We ran r2SCAN+rVV10 on UK2As2Se6 (P-1, triclinic) and found that its 3p-projected electron count per K site in the occupied bands is 6.0, its centre of gravity of the occupied K 3p states with respect to the top of the valence band is -13.95 eV, its 6d-projected electron count per U site in the occupied bands is 2.3, its 5f-projected electron count per U site in the occupied bands is 2.9, its centre of gravity of the occupied U 5f states with respect to the top of the valence band is -0.51 eV and its 4s-projected electron count per As site in the occupied bands is 1.9.
When PdY3Na3O8 (R-3m, rhombohedral) is calculated with r²SCAN, the minimum palladium–oxygen bond distance d_min is 2.07 Å, the minimum yttrium–oxygen bond distance d_min is 2.24 Å and the minimum sodium–oxygen bond distance d_min is 2.45 Å.
When GaNiCoV (I-4m2, tetragonal) is calculated with r²SCAN, the 4s-projected electron count per Ga site in the occupied bands is 1.2, the DOS-weighted average of E − EF over occupied Ga 4s states is -8.18 eV, the 4p-projected electron count per Ga site in the occupied bands is 2.8 and the DOS-weighted average of E − EF over occupied Ga 4p states is -4.12 eV.
When Sr3As14 (P21/c, monoclinic) is calculated with r2SCAN+rVV10 shifted to the HSE06 gap, the n(0) is 3.35, the high-frequency dielectric constant is 11.2, the optical constant n at 589 nm is 4.40, the optical anisotropy Δn in the long-wavelength limit is 0.182, the birefringence at 589 nm is 0.352 and the direct-transition absorption onset at α = 1 × 10⁴ cm⁻¹ is 1.82 eV.
When Ag3As2O8 (P21/c, monoclinic) is calculated with r²SCAN, the distance to the convex hull is 40 meV atom⁻¹, the cohesive energy Ec is 3.62 eV atom⁻¹ and the ρ_calc is 5.67 g/cm^3.
When MnSb2O6 (P-31m) is calculated with r2SCAN+U, the EFG Vzz (Mn) is -0.084 ×10²¹ V/m², the ηQ(Mn) is 0.00, the Mn NQCC (absolute value) is 0.670 MHz, the highest-frequency Mn NQR line is 0.201 MHz, the EFG Vzz (Sb) is 5.92 ×10²¹ V/m² and the ηQ(Sb) is 0.00.
We ran r²SCAN on Ni4Zr3Si4 (Immm, orthorhombic) and found that its CIELAB lightness L* is 75, its colour parameter a* is 0.00, its b* coordinate in CIELAB colour space is 2 and its C* value in CIELAB color space is 2.
When AuSr2Sb (Fm-3m, cubic) is calculated with r2SCAN+rVV10, the formation enthalpy is -1.05 eV atom⁻¹.
When Ni4Ti2HfAs4 (Pm, monoclinic) is calculated with r²SCAN, the 5d-projected electron count per Hf site in the occupied bands is 3.3, the DOS-weighted average of E − EF over occupied Hf 5d states is -3.37 eV, the 3d-projected electron count per Ti site in the occupied bands is 3.0, the DOS-weighted average of E − EF over occupied Ti 3d states is -2.38 eV, the 3d-projected electron count per Ni site in the occupied bands is 8.9 and the DOS-weighted average of E − EF over occupied Ni 3d states is -2.36 eV.
We ran r²SCAN on In4ZnSr5 (P4/mmm, tetragonal) and found that its small-sphere absorption in water over the 400–700 nm range is 30 μm²/μm³ and its small-sphere absorption in water over the 700–1350 nm range is 7.0 μm²/μm³.
We ran r2SCAN+SOC on CdIBr2 (P-1, triclinic) and found that its bandgap (r2SCAN, SOC included) is 0.99 eV.
When PtCs5O2Se (P4/mmm, tetragonal) is calculated with HSE06, the theoretical VBM–CBM gap is 1.48 eV.
We ran r²SCAN on HfPd5In4 (P4/mmm) and found that its volume is 17.7 Å^3/atom.
When Y6CO3N2 (C2/m, monoclinic) is calculated with r²SCAN, the plasma frequency is 4.88 eV, the vF,rms is 8.24 ×10⁵ m/s, the product of electrical resistivity ρ and carrier mean free path λ is 17.3 ×10⁻¹⁶ Ω m², the ωp,min is 4.60 eV, the largest principal plasma frequency is 5.05 eV and the resistivity–mean free path product along the best axis is 16.5 ×10⁻¹⁶ Ω m².
When In2ZnPt2 (P-3m1, trigonal) is calculated with r²SCAN, the λ_dip (reflectance) is 620 nm and the reflectance at the dip is 39 %.
We ran r2SCAN+U on Cu2CoFe3P6O24 (R3, rhombohedral) and found that its volume is 11.8 Å^3/atom.
We ran r²SCAN on Fe9Mo2Hf (R-3m, rhombohedral) and found that its volume is 13.2 Å^3/atom.
When Al2AuBa (R-3m, rhombohedral) is calculated with r²SCAN, the minimum gold–aluminum bond distance d_min is 2.61 Å and the minimum barium–aluminum bond distance d_min is 3.57 Å.
We ran r²SCAN on Mg2SiO4 (Cmc21, orthorhombic) and found that its linear pressure coefficient of Eg is 55.6 meV/GPa, its theoretical band-gap deformation potential dE_g/d ln V is -10.5 eV, its theoretical derivative of the smallest direct gap with respect to ln V is -10.5 eV and its hydrostatic bulk modulus is 189 GPa. Measurements on Mg2SiO4 (olivine, Pnma) find a bulk modulus of 129 GPa (single crystal, Brillouin scattering).
We ran r²SCAN on Al4AuPd3Ca2 (P-4m2, tetragonal) and found that its bare intraband plasma frequency ħω_p is 5.12 eV, its lowest principal unscreened plasma frequency is 4.23 eV, its lowest volume plasmon energy Ep is 11.84 eV, its plasmonic quality factor −ε1/ε2 at 633 nm is 1.3, its solar-weighted absorptance of an optically thick sample is 24 % and its luminous transmittance T_lum for a 10 nm thin film is 38 %.
When LuNa3Si2O7 (P63/m, hexagonal) is calculated with r²SCAN, the conduction-band density-of-states effective mass is 0.51 m_e, the electron effective density of states (Nc) at 300 K is 9.1e+18 per cm³, the energy separation between the two lowest conduction bands is 0.66 eV, the effective mass (holes) is 21 m_e, the mh* (DOS) is 18 m_e and the effective density of states in the valence band at 300 K is 1.9e+21 per cm³.
When AuCu4Si (Imma, orthorhombic) is calculated with r²SCAN, the average Cu Bader charge is 0.08 e, the average Au Bader charge is -0.49 e and the average Si Bader charge is 0.18 e.
When In3RhSc3Ge2 (P-62m, hexagonal) is calculated with r²SCAN, the bare intraband plasma frequency ħω_p is 2.78 eV, the lowest principal unscreened plasma frequency is 2.71 eV, the lowest volume plasmon energy Ep is 14.24 eV, the solar-weighted absorptance of an optically thick sample is 50 %, the luminous transmittance T_lum for a 10 nm thin film is 20 % and the spectral width of the indefinite-permittivity range is 0.00 eV.
When Hf (Cmcm, orthorhombic) is calculated with r²SCAN, the 5d-projected electron count per Hf site in the occupied bands is 3.1 and the DOS-weighted average of E − EF over occupied Hf 5d states is -1.63 eV.